Q: What does LC-ωPBE+SOC give for rhombohedral Cd₂Zn₅STe₆ [R3m]?
A: The theoretical smallest direct gap is 5.154 eV.

Q: What does rVV10 give for orthorhombic BN [Fmm2] (+1.8% shear strain between [001] and [010])?
A: The theoretical smallest direct gap is 4.511 eV.
In the lab, BN (hexagonal (h-BN), P63/mmc) shows a smallest direct gap of 6.45 eV (film, doped, 300 K, photocurrent excitation spectroscopy).

Task: estimate the HISS result for rhombohedral YAl₂CNO [R3̄m].
Answer: theoretical smallest direct gap 2.329 eV and hole effective mass (harmonic mean over directions) 0.442 m₀

Q: What does rev-vdW-DF2 give for tetragonal MgIn₂Se₄ [I4̄2m] (-0.8% biaxial strain in the (110) plane)?
A: The theoretical smallest direct gap is 0.972 eV.

Task: estimate the DFT-LDA result for AtCl3 [Cmc21] (+5.4% shear strain between [100] and [001]).
Answer: theoretical smallest direct gap 1.058 eV

Q: What does DFT-LDA give for rhombohedral CrO₂ [R3m] (remark: doubtful: the gap is so narrow that the bands may be crossed or inverted)?
A: The theoretical smallest direct gap is 1.345 eV.

Task: estimate the hybrid DFT (HSE06) result for CdHgSe2 [Cm] (+1.5% biaxial strain in the (001) plane, other dimensions held).
Answer: theoretical smallest direct gap 0.586 eV

Q: What does hybrid DFT (HSE06) give for monoclinic Pb₄SnSe₅ [C2/m]?
A: The theoretical smallest direct gap is 0.517 eV.

Task: estimate the hybrid DFT (HSE06) result for monoclinic ZrMo₂O₈ [C2/c] (+2% uniaxial strain along [100]).
Answer: theoretical smallest direct gap 4.450 eV

Q: What does r²SCAN+D3(BJ)-ATM give for tetragonal CdSe [P4₂/mnm]?
A: The theoretical smallest direct gap is 1.237 eV.
Measurements on CdSe (α, P63mc) find a band gap of 1.74 eV (298 K).

Task: estimate the hybrid DFT (HSE06) result for tetragonal CaAl₂Se₄ [I422].
Answer: theoretical smallest direct gap 3.838 eV

Task: estimate the OFR2 result for cubic AuBC₄N₄ [P4̄3m] (on the lattice of CuBC4N4).
Answer: theoretical smallest direct gap 3.866 eV

Q: What does hybrid DFT (HSE06) give for hexagonal ordered Si₀.₅Sn₀.₅ [P6₃mc] (+1% biaxial strain in the (0001) plane)?
A: The theoretical smallest direct gap is 0.757 eV, the energy difference ΔE with respect to the unstrained lattice is 2.561 meV per atom and the mean biaxial stress (tension positive) is 1.490 GPa.

Task: estimate the hybrid DFT (HSE06) result for Mg3ZnO4 [Pmm2] (+3% biaxial strain in the (001) plane, other dimensions held).
Answer: theoretical smallest direct gap 4.171 eV

Q: What does HLE16 give for triclinic ordered PbHf₀.₅Zr₀.₅O₃ [P1] (at 6 GPa)?
A: The theoretical smallest direct gap is 3.841 eV.

Task: estimate the hybrid DFT (HSE06) result for monoclinic ordered In₀.₅Ga₀.₅VO₄ [C2/m].
Answer: theoretical smallest direct gap 4.900 eV

Task: estimate the DFT (r2SCAN) result for rhombohedral MgAl₂GeO₆ [R3] (on the lattice of MgAl2SnO6).
Answer: theoretical smallest direct gap 4.599 eV

Task: estimate the DD-r²SCANH result for triclinic CuBiW₂O₈ [P1] (+1% biaxial strain in the (001) plane, other dimensions held).
Answer: theoretical smallest direct gap 2.633 eV
As measured, unstrained CuBiW2O8 (P1) has a smallest direct gap of 1.91 eV (powder, UV-visible absorption).

Q: What does DFT (r2SCAN) give for triclinic Sr₄ZrPb₃O₁₂ [P1̄] (-1.6% biaxial strain in the (010) plane)?
A: The theoretical smallest direct gap is 1.809 eV.

Q: What does HSE06+D3(BJ) give for MgAl2Te4 [R-3m]?
A: The theoretical smallest direct gap is 1.483 eV.

Q: What does hybrid DFT (HSE06) give for cubic HfRu₂Si [Fm3̄m]?
A: The theoretical smallest direct gap is 0.930 eV.

Task: estimate the hybrid DFT (HSE06) result for tetragonal CuMn₂InS₄ [I4̄2m] (on the lattice of CuMn2InSe4).
Answer: theoretical smallest direct gap 2.032 eV and maximum site-projected spin moment 4.577 μB

Q: What does mBEEF give for RbSnSb [R3m]?
A: The theoretical smallest direct gap is 0.481 eV.

Q: What does hybrid DFT (HSE06) give for trigonal GaPbIO₆ [P312]?
A: The theoretical smallest direct gap is 3.445 eV.

Q: What does hybrid DFT (HSE06) give for chalcopyrite CuGaSe₂ (+0.8% uniaxial strain along [100])?
A: The theoretical smallest direct gap is 1.347 eV, the energy difference ΔE with respect to the unstrained lattice is 0.235 meV per atom and the tension-positive uniaxial stress is 0.428 GPa.
Measurements on unstrained CuGaSe2 (I-42d) find a band gap of 1.63 eV.

Task: estimate the DFT (r2SCAN) result for orthorhombic Cd₅Hg₂S₆Se [Imm2].
Answer: theoretical smallest direct gap 0.670 eV

Task: estimate the hybrid DFT (HSE06) result for rhombohedral ordered Sn₀.₂Ge₀.₈Se₀.₈Te₀.₂ [R3m].
Answer: theoretical smallest direct gap 0.693 eV

Q: What does M06 give for monoclinic Mg₅CdO₆ [P2/m]?
A: The theoretical smallest direct gap is 5.536 eV.

Q: What does mBEEF give for orthorhombic CN [Pnnm]?
A: The theoretical smallest direct gap is 5.073 eV.

Q: What does hybrid DFT (HSE06) give for RbLaO2 [R-3m]?
A: The theoretical smallest direct gap is 4.839 eV.

Q: What does TASK give for rhombohedral InGaZnO₄ [R3m] (-0.75% uniaxial strain along [1-100])?
A: The theoretical smallest direct gap is 2.681 eV.
When unstrained InGaZnO4 (R-3m) is measured, the band gap is 3.5 eV (single crystal).

Q: What does HSE06+D3 give for NOClF4 [I4cm] (at 3 GPa)?
A: The theoretical smallest direct gap is 3.895 eV.